DFT results

Within r²SCAN, TiSi [Cmmm] is found to have a density of states within about 0.2 eV of the Fermi level of 0.518 states/eV per atom and a mean Fermi velocity of 4.682 10⁵ m/s. Within revPBE, Mo7Ti [C2/m] is found to have a density of states within about 0.2 eV of the Fermi level of 0.507 states/eV per atom. Within r²SCAN, AlB2-type VB2 [P6/mmm] (-2% biaxial strain in the (0001) plane) is found to have a density of states within about 0.2 eV of the Fermi level of 0.384 states/eV per atom, a mean Fermi velocity of 5.170 10⁵ m/s, an energy relative to the unstrained cell of 15.96 meV/atom and a mean in-plane stress, positive in tension of -16.78 GPa. Within rev-vdW-DF2, WNbS4 [Cm] (ε_[010] = -1.5%, uniaxial) is found to have a density of states within about 0.2 eV of the Fermi level of 0.495 states/eV per atom, an energy relative to the unstrained cell of 2.822 meV/atom and a uniaxial stress, positive in tension of -3.104 GPa. Within revPBE, Ga2BiI [P-6m2] is found to have a density of states within about 0.2 eV of the Fermi level of 0.249 states/eV per atom. NbZrPbSrO6 [P4mm] (at 5 GPa) was studied in GGA-PBEsol, where its density of states within about 0.2 eV of the Fermi level equals 0.370 states/eV per atom. Within vdW-DF-C09, PtPdNi2Ge4 [Pm] (-3% uniaxial strain along [001], other dimensions held) is found to have a density of states within about 0.2 eV of the Fermi level of 0.279 states/eV per atom. Within LAK, BiNbCaNaO6 [F-43m] is found to have a density of states within about 0.2 eV of the Fermi level of 0.156 states/eV per atom. Within GGA-PBE, AlCuCo [Imma] (at 8 GPa) is found to have a density of states within about 0.2 eV of the Fermi level of 0.575 states/eV per atom, a spin polarisation near the Fermi level of -30.10 % and a largest spin moment on one atom of 0.896 μB. PrN [Fm-3m] (+1% biaxial strain in (001), no Poisson relaxation) was studied in LDA, where its density of states within about 0.2 eV of the Fermi level equals 3.893 states/eV per atom, its mean Fermi velocity equals 0.606 10⁵ m/s, its spin polarisation near the Fermi level equals 93.06 % and its largest spin moment on one atom equals 1.698 μB. Sn2AgNi5 [Amm2] was studied in vdW-DF-cx, where its density of states within about 0.2 eV of the Fermi level equals 0.660 states/eV per atom. CoFeB2 [Pmn2_1] (biaxially strained by +3% in the (001) plane) was studied in r²SCAN+rVV10, where its density of states within about 0.2 eV of the Fermi level equals 0.438 states/eV per atom, its spin polarisation near the Fermi level equals -49.57 % and its largest spin moment on one atom equals 1.835 μB. Ni2Co2GeSi3 [Pm] was studied in GGA-PBE, where its density of states within about 0.2 eV of the Fermi level equals 0.379 states/eV per atom. SnGeSi [C2/m] (biaxially strained by +1% in the (001) plane) was studied in PBEsol+SOC, where its density of states within about 0.2 eV of the Fermi level equals 0.086 states/eV per atom. CuPr2O4 [I4/mmm] (strained +1.2% in shear between [100] and [001]) was studied in GGA-PBEsol, where its density of states within about 0.2 eV of the Fermi level equals 1.935 states/eV per atom, its spin polarisation near the Fermi level equals 96.32 %, its largest spin moment on one atom equals 1.687 μB, its energy relative to the unstrained cell equals 0.235 meV/atom and its shear stress equals 0.473 GPa. Experiment gives unstrained CuPr2O4 (I4/mmm) an ordered moment of 0.4 μB (for Cu, neutron diffraction). Ti2SeS [Pmc21] was studied in GGA-PBEsol, where its density of states within about 0.2 eV of the Fermi level equals 0.529 states/eV per atom. Within GFN1-xTB (tight binding), Si5CGe4 [R3m] (ε = +2% along [0001], all other strain components zero) is found to have a density of states within about 0.2 eV of the Fermi level of 0.069 states/eV per atom, an energy relative to the unstrained cell of 4.604 meV/atom and a uniaxial stress, positive in tension of 3.481 GPa. Heusler MnCo2Sb [Fm-3m] was studied in LDA (remark: doubtful), where its density of states within about 0.2 eV of the Fermi level equals 0.783 states/eV per atom and its spin polarisation near the Fermi level equals -33.22 %. Within GGA-PBE, ordered HgTe0.5S0.5 [R-3m] (remark: doubtful) is found to have a density of states within about 0.2 eV of the Fermi level of 0.504 states/eV per atom and a mean Fermi velocity of 5.565 10⁵ m/s. Within GGA-PBE, PdCo [P-6m2] (ε = +1.5% along [0001], all other strain components zero) is found to have a density of states within about 0.2 eV of the Fermi level of 1.083 states/eV per atom, a mean Fermi velocity of 3.240 10⁵ m/s, a spin polarisation near the Fermi level of -74.52 %, a largest spin moment on one atom of 2.056 μB, an energy relative to the unstrained cell of 3.173 meV/atom and a uniaxial stress, positive in tension of 4.834 GPa. As measured, unstrained PdCo (alloy, Fm-3m) has an ordered moment of 2 μB (for Co, neutron diffuse scattering). YHg [R-3m] was studied in WC, where its density of states within about 0.2 eV of the Fermi level equals 0.869 states/eV per atom, its mean Fermi velocity equals 4.974 10⁵ m/s and its energy relative to the CsCl type structure equals 169.8 meV/atom. Within WC, B2 CoAl [Pm-3m] (-2% biaxial strain in the (001) plane) is found to have a density of states within about 0.2 eV of the Fermi level of 0.437 states/eV per atom and a mean Fermi velocity of 2.934 10⁵ m/s. Within r²SCAN, Y2Re4SiGeC2 [Amm2] (at 6 GPa) is found to have a density of states within about 0.2 eV of the Fermi level of 0.457 states/eV per atom. MoW2Ge2Si4 [Cm] (ε_[010] = -3%, uniaxial) was studied in GGA-PBEsol, where its density of states within about 0.2 eV of the Fermi level equals 0.169 states/eV per atom, its energy relative to the unstrained cell equals 14.68 meV/atom and its uniaxial stress, positive in tension equals -11.31 GPa. Within GGA-PBEsol, NiPdPt2Fe2 [Cm] (ε_[100] = +2.4%, uniaxial) is found to have a density of states within about 0.2 eV of the Fermi level of 0.874 states/eV per atom, a spin polarisation near the Fermi level of -49.72 % and a largest spin moment on one atom of 2.957 μB. Within GGA-PBE, AlTi [P-6m2] is found to have a density of states within about 0.2 eV of the Fermi level of 1.241 states/eV per atom, a mean Fermi velocity of 2.954 10⁵ m/s and a largest spin moment on one atom of 0.064 μB. Ga3AlN3P [P3m1] (+2.25% shear strain between [0001] and [1-100]) was studied in SCAN, where its density of states within about 0.2 eV of the Fermi level equals 0.054 states/eV per atom. AlB2-type NbB2 (biaxially strained by +2.4% in the (0001) plane) was studied in vdW-DF-cx, where its density of states within about 0.2 eV of the Fermi level equals 0.310 states/eV per atom and its mean Fermi velocity equals 8.431 10⁵ m/s. Within GGA-PBE, SnNbSr2O6 [P4/mmm] (at 6 GPa) is found to have a density of states within about 0.2 eV of the Fermi level of 0.382 states/eV per atom. Within optB86b-vdW, SnHfSr2Te6 [P-3m1] (at 3 GPa) is found to have a density of states within about 0.2 eV of the Fermi level of 0.490 states/eV per atom. ordered Ta0.5Nb0.5N [P-6m2] (ε_[1-100] = +1.2%, uniaxial) was studied in WC, where its density of states within about 0.2 eV of the Fermi level equals 0.077 states/eV per atom, its energy relative to the unstrained cell equals 2.669 meV/atom and its uniaxial stress, positive in tension equals 6.494 GPa. tetragonal Pt2Si (biaxially strained by -1% in the (001) plane) was studied in r²SCAN, where its density of states within about 0.2 eV of the Fermi level equals 0.228 states/eV per atom, its mean Fermi velocity equals 11.57 10⁵ m/s, its energy relative to the unstrained cell equals 3.422 meV/atom and its mean in-plane stress, positive in tension equals -3.659 GPa.